Simulation summary

titanium disulphide (P6₃mc); HSE12s; theoretical VBM–CBM gap: 0.81 eV [measured: TiS2 (P-3m1): band gap = 0.3 eV (give or take 0.1, an indirect gap, at an unstated temperature, by angle-resolved photoemission, on a nearly stoichiometric sample)]
copper manganite (Fd3̄m), spins parallel; AM05; theoretical VBM–CBM gap: 0.00 eV
Ru-Pt compound RuPt (P4/mmm); GW (G0W0 from PBEsol); theoretical VBM–CBM gap: 0.00 eV
Fe10Si (C2/m), no spin; mBEEF; theoretical VBM–CBM gap: 0.00 eV